Q: What does HSE06 give for PtAgKF6 in P312?
A: The calculated direct gap Eg,dir is 4.025 eV.

Task: estimate the B1WC result for TiMgN2 in R-3m.
Answer: calculated direct gap Eg,dir 2.598 eV

Q: What does optB88-vdW give for Al8N4AsP3 in Cm (remark: doubtful: the gap is so narrow that the bands may be crossed or inverted)?
A: The calculated direct gap Eg,dir is 0.087 eV.

Task: estimate the MN15 result for Te2SeSO8 in Cm (uniaxial [010] strain of -0.5%).
Answer: calculated direct gap Eg,dir 6.319 eV

Q: What does GW (G₀W₀@r2SCAN) give for SiC in P3m1 (ε_biax = +2% in the (11-20) plane, all other strains zero)?
A: The calculated direct gap Eg,dir is 3.933 eV.
As measured, unstrained SiC (cubic, F-43m) has a smallest direct gap of 6.0 eV (300 K).

Task: estimate the r2SCAN+rVV10 result for ordered Sn1.5Ge1.5Cl8 in P1 (uniaxial [100] strain of +3%).
Answer: calculated direct gap Eg,dir 1.823 eV

Task: estimate the PBEsol result for Ca2SnO4 in Fddd.
Answer: calculated direct gap Eg,dir 2.416 eV
As measured, Ca2SnO4 (Pbam) has a band gap of 5.05 eV.

Task: estimate the HSE06 result for AlYCO in R-3m (ε = -2.4% along [11-20], all other strain components zero).
Answer: calculated direct gap Eg,dir 1.880 eV

Task: estimate the PBE0@PBE result for CsAu in Pm-3m.
Answer: calculated direct gap Eg,dir 2.194 eV

Task: estimate the PBEsol result for Li6WO6 in R-3.
Answer: calculated direct gap Eg,dir 3.536 eV

Q: What does PBEsol+D3(BJ) give for C25H23NO in C2?
A: The calculated direct gap Eg,dir is 1.938 eV.

Q: What does M06-2X give for Ag2O3 in Fdd2?
A: The calculated direct gap Eg,dir is 5.245 eV.

Q: What does HSE06+D3 give for HgP2 in P63/mmc ((0001) in-plane biaxial strain of +3%)?
A: The calculated direct gap Eg,dir is 0.993 eV, the energy relative to the unstrained structure is 15.95 meV atom⁻¹ and the average in-plane stress (σxx + σyy)/2 (tensile > 0) is 3.636 GPa.

Task: estimate the HSE06+D3 result for C22F14 in P21/c ((010) in-plane biaxial strain of -1%).
Answer: calculated direct gap Eg,dir 1.136 eV, energy relative to the unstrained structure 0.152 meV atom⁻¹ and average in-plane stress (σxx + σyy)/2 (tensile > 0) -0.204 GPa
Experiment gives C22F14 (P21/c) an optical gap of 1.78 eV (film, spectroscopic ellipsometry).

Task: estimate the PBEsol+D3 result for Zn3STe2 in P3m1.
Answer: calculated direct gap Eg,dir 0.416 eV

Q: What does GW (G₀W₀@PBEsol) give for InGaSSe in Pmn21 (+1% biaxial strain in the (001) plane)?
A: The calculated direct gap Eg,dir is 2.263 eV.

Task: estimate the HSE06 result for CdBeSSe in R3m.
Answer: calculated direct gap Eg,dir 2.014 eV

Task: estimate the GLLB-SC result for Cu2ZnSiS4 in Pmn21 (+1.5% uniaxial strain along [010]).
Answer: calculated direct gap Eg,dir 3.008 eV
Experimentally, unstrained Cu2ZnSiS4 (wurtz-stannite, Pmn21) has a smallest direct gap of 3.48 eV (single crystal, E parallel to c, extrapolated to 0 K, piezoreflectance).

Q: What does HSEsol give for Al4GaBAs6 in P3m1?
A: The calculated direct gap Eg,dir is 0.928 eV.

Task: estimate the PBEsol result for marcasite-type FeSe2 in Pnnm.
Answer: calculated direct gap Eg,dir 0.874 eV

Q: What does GW (G₀W₀@r2SCAN) give for SnIBr2 in C2/m ((001) in-plane biaxial strain of -3%)?
A: The calculated direct gap Eg,dir is 4.278 eV.

Q: What does GW (G₀W₀@r2SCAN) give for ordered GaTe0.5Se0.5 in P-3m1 (P = 4 GPa)?
A: The calculated direct gap Eg,dir is 1.320 eV.
Measurements on GaTe0.5Se0.5 (alloy, monoclinic, C2/m) find a band gap of 1.8 eV (nanostructure, photoluminescence).

Q: What does PBEsol give for ZnHfN2 in I41/amd?
A: The calculated direct gap Eg,dir is 1.688 eV.

Q: What does r2SCAN give for Sc4YN5 in R-3m (uniaxial [1-100] strain of +2%)?
A: The calculated direct gap Eg,dir is 1.161 eV.

Q: What does HSE06 give for Cd6Mg2S5Se3 in P3m1 (keeping the Mg2Zn6S5Se3 lattice)?
A: The calculated direct gap Eg,dir is 2.176 eV.

Task: estimate the r2SCAN+D3(BJ) result for PICl6 in P-421m.
Answer: calculated direct gap Eg,dir 2.610 eV

Task: estimate the HSE06 result for ZnBe2BaB2O6F2 in P-3.
Answer: calculated direct gap Eg,dir 7.416 eV

Task: estimate the GW (G₀W₀@r2SCAN) result for SnHf3O8 in Cmmm.
Answer: calculated direct gap Eg,dir 3.666 eV

Q: What does r2SCAN+rVV10 give for CClF3 in Cmc21 (P = 3 GPa)?
A: The calculated direct gap Eg,dir is 7.161 eV.

Q: What does r2SCANh give for Pb2Cd2SeTe3 in Amm2?
A: The calculated direct gap Eg,dir is 1.679 eV and the median optical transition energy is 4.374 eV.

Q: What does evGW0@r2SCAN give for Zn2SnPbW2O12 in P-3 (on the lattice of Zn2SnGeW2O12)?
A: The calculated direct gap Eg,dir is 3.406 eV.

Q: What does PBEsol give for TlRb2Cl5 in I4mm?
A: The calculated direct gap Eg,dir is 2.285 eV.